Formula  Symmetry  Case  Functional  Result  experiment
Sn12Cu4Ni8Zr7Sc5  Cm  -  r²SCAN  ρ_calc 7.19 g cm⁻³; cohesive energy Ec 4.90 eV atom⁻¹; DOS(EF) 0.206 per eV per atom  -
TaGa2Al intermetallic  I4/mmm  (001) surface plane  r²SCAN  surface formation energy 1.75 J m⁻²  -
zirconium tin oxide ZrSnO3  P2_1/c  nitrogen substitutional on oxygen  r²SCAN+rVV10, against HSE06's band edges  acceptor level position above Ev 0.69 eV; depth of the deepest nitrogen defect level 0.69 eV  -
calcium gadolinium oxide CaGd2O4  Fd-3m  -  r²SCAN  maximum magnetic moment on an individual atom 6.86 μ_B; magnetic polarization J 0.00 T; energy advantage of parallel spin alignment over the best alternative arrangement -4 meV per magnetic atom  -
Zr6Sc2CaC4O8  P-3m1  -  r²SCAN  V/N 14.5 Å3/atom  -
ZnYPO  R-3m  hydrogen interstitial defect  r²SCAN, against HSE06's band edges  donor CTL below the CB minimum 1.81 eV; acceptor level position above Ev 0.23 eV; energy separation between the deepest defect level and the nearest band edge 0.23 eV  -
Pd2B  Pbcn  -  r²SCAN  V/N 12.7 Å3/atom  Pd2B (Pnnm): volume = 12.47 Å³/atom (diffraction)
WFeCoCs3N4  P1  -  r²SCAN  V/N 23.2 Å3/atom  -
PbSc11Ga4O24  P1  -  HSE06  formation energy -3.07 eV atom⁻¹  -
lanthanum rhodium silicide LaRhSi2  Cmcm  -  r²SCAN  calculated bandgap 0.00 eV  band gap = 0 eV (oC16 (CeNiSi2 type), a metal, no gap)
ErPt intermetallic  P6_3/mmc  -  GGA-PBEsol  V/N 22.2 Å3/atom  -
TiB3O6  Pnma  -  r²SCAN  formation energy -2.68 eV atom⁻¹  -
MgPo  F-43m  (110) surface  r²SCAN+rVV10  electron affinity (semilocal DFT) 3.93 eV; ionization potential (semilocal DFT) 5.67 eV  -
copper titanium oxide Cu2Ti3O7  P-1  -  r²SCAN  E_hull (compound itself excluded from the hull) 38 meV per atom  -
WMn4Pb4  C2/m  -  r²SCAN  maximum magnetic moment on an individual atom 3.92 μ_B; magnetic polarization J 0.85 T; absolute value of the spin polarization at EF 9 %  -
(100) C54 titanium digermanide surface  -  -  r²SCAN+rVV10  surface formation energy 1.57 J m⁻²  -
rubidium barium iridium oxide RbBa3Ir6O19  P-3m1  -  r²SCAN  total magnetic moment per atom 0.03 μ_B/atom  -
CuBe3AlO5  R3m  -  r²SCAN  shear modulus of elasticity 125 GPa  -
LiAs3O8  P2_1/c  -  HSEsol  V/N 8.9 Å3/atom  -
FeCo5 intermetallic  Cmmm  -  r²SCAN  ρ_calc 8.73 g cm⁻³; E_hull (compound itself excluded from the hull) 6 meV per atom; cohesive energy Ec 4.78 eV atom⁻¹; DOS(EF) 0.79 per eV per atom  -
Co2GaBi intermetallic  P4/nmm  no spin  r²SCAN  V/N 17.4 Å3/atom  -
Li13W15N28  R-3  -  r²SCAN  ρ_calc 9.85 g cm⁻³; E_hull (compound itself excluded from the hull) 142 meV per atom; cohesive energy Ec 5.56 eV atom⁻¹; DOS(EF) 0.23 per eV per atom  -
actinium hafnium sulfide Ac2HfS5  Pnma  -  r²SCAN  hydrogenic donor ionization energy ED 33.8 meV; orbit radius of a donor electron in the hydrogenic model 11.0 Å; static permittivity εs in the screened Coulomb potential of a point charge 19.2  -
ordered LiSr0.5Ca1.5Mg2AlN4  C2/m  -  r²SCAN  total magnetic moment per atom 0.00 μ_B/atom  -